Simulation summary

Ir1 Pd1 Pt2 Si4 [Pm, #6], +3% uniaxial strain parallel to [001] / PBE / d_max from Ir to its first coordination shell: 3.011 Å / average transverse strain: -0.986 %
ZnTe [F-43m] / PBEsol+D3 / calculated minimum direct energy gap: 1.008 eV [experiment: band gap 2.26 eV (bulk)]
ordered Hf0.5Ti0.5WMo [Imm2, #44], (001) biaxial strain, ε = +2% / PBEsol / mean atomic volume: 17.5 Å3/atom
Rh1 Ru5 [P-6m2, #187] / PBEsol / mass density: 12.61 g/cm³ / average nearest-neighbor distance: 2.619 Å / lattice parameter a: 2.692 Å / lattice parameter c: 12.76 Å / mean distance d_avg of the 12 nearest atoms from the Rh site: 2.678 Å
As2AlB3N6 [P3m1], at 1 GPa / rev-vdW-DF2 / electronic DOS in a window of about ±0.4 eV centered on the Fermi energy: 0.191 states/eV per atom
ordered K0.5Li0.5NbS3 [R32, #155] / TPSS (remark: doubtful: it includes the strain energy of another functional's geometry) / ΔEf: -0.87 eV/atom
N4 Si1 Zr2 [Pm, #6] / GLLB-SC / calculated minimum direct energy gap: 3.856 eV
Fe1 Nb1 O6 Pb2 [Pmm2, #25] / PBEsol / magnetic moment per atom: 0.50 μB per atom
wurtzite MgO [P63mc, #186], using the ZnO cell parameters / B3LYP / calculated minimum direct energy gap: 5.841 eV [experiment: unstrained MgO (Fm-3m): band gap 7.6 eV]
Mg2HgZnSe4 [P4mm] / vdW-DF-cx (remark: doubtful: it relaxed to a cell whose proportions differ from the given one's by over 8%) / mean atomic volume: 21.0 Å3/atom
MoAl [Cmmm], +3% uniaxial strain along [100] / LDA / electronic DOS in a window of about ±0.2 eV centered on the Fermi energy: 0.634 states/eV per atom
Ge2TeSe, sheet / PBE / EA: 3.52 eV
BNbO4 [I41/amd] / r²SCAN (remark: without LO-TO splitting) / highest-frequency Γ mode without LO–TO splitting: 986 cm^-1
Ta2O5 [Cmmm], -1% uniaxial strain along [010] / LDA / energy difference ΔE with respect to the unstrained lattice: 1.265 meV per atom / uniaxial stress σ (positive in tension): -2.878 GPa
LiAlO2 [P41212], -1.6% biaxial strain in the (001) plane / PET-MAD-S 1.6+D3(BJ) (machine-learned potential) / mean atomic volume: 10.0 Å3/atom [experiment: unstrained LiAlO2 (P41212): volume 10.43 Å³/atom (345 K, diffraction)]
Co1 P2 Zr2 [P63/mmc, #194] / PBE / magnetic moment per atom: 0.00 μB per atom
C1 Ge1 Li4 O6 [C2, #5] / PBEsol / mean atomic volume: 9.8 Å3/atom
ordered Si0.5Sn0.5 [P3m1, #156] / HSEsol / calculated energy band gap: 0.91 eV
ordered In0.5Ga0.5S [P-6m2, #187] / r2SCAN+rVV10 / calculated energy band gap: 1.44 eV
CoNi2RuSi4 [Pm], at 6 GPa / PBEsol / mean atomic volume: 11.8 Å3/atom
rocksalt ZrN / PBE / C44: 121.4 GPa [experiment: C44 138 GPa (295 K, neutron scattering)]
Mg1 S3 Zn2 [P3m1, #156] / LDA / lattice parameter a: 3.800 Å / lattice parameter c: 9.371 Å / mass density: 3.560 g/cm³ / average nearest-neighbor distance: 2.307 Å / min. Zn–1NN distance: 2.288 Å / d_max from Zn to its first coordination shell: 2.316 Å
In1 N3 Y2 [Immm, #71] / PBEsol / CBM effective mass: 0.37 mₑ
As1 Ba1 Cd1 F1 [P4/nmm, #129], +1% uniaxial strain parallel to [001] / LDA / CBM effective mass: 0.24 mₑ
C1 Hf3 Mo3 N5 [P3m1, #156] / PBE / mean atomic volume: 11.0 Å3/atom
ordered Mg2Ge0.5Si0.5O4 [P3m1, #156], under uniaxial strain of +1.6% in the [0001] direction, other dimensions fixed / rev-vdW-DF2 / CBM effective mass: 0.40 mₑ
ordered Mg0.5Cd0.5WO4 [P2, #3], under uniaxial strain of +3.6% in the [001] direction, other dimensions fixed / MS2 / CBM effective mass: 2.64 mₑ
rutile-type ZrO2 [P42/mnm, #136], (001) biaxial strain, ε = +1% / PBEsol / static εr: 37.3 [experiment: ZrO2 (phase not stated): static permittivity 25 (gate dielectric)]
C2 Si1 Ta1 [P3m1, #156] / PET-OMat-S (machine-learned potential) / mean atomic volume: 12.4 Å3/atom
ordered Sn0.5Si0.5C [P63mc, #186], shear strain of +3% between the [1-100] and [0001] directions / LDA (remark: doubtful) / CBM effective mass: 0.32 mₑ
Mo1 Ta1 W6 [R-3m, #166] / EAM (force field) / compression modulus: 286 GPa
1T-HfS2 [P-3m1] / PET-OMAD-S+D3(BJ) (machine-learned potential) / modulus of rigidity (Hill average): 33.06 GPa / isotropic Young's modulus in the Voigt–Reuss–Hill (VRH) scheme: 81.13 GPa / C11: 143.0 GPa / C12: 27.77 GPa / C13: 21.59 GPa / C33: 58.53 GPa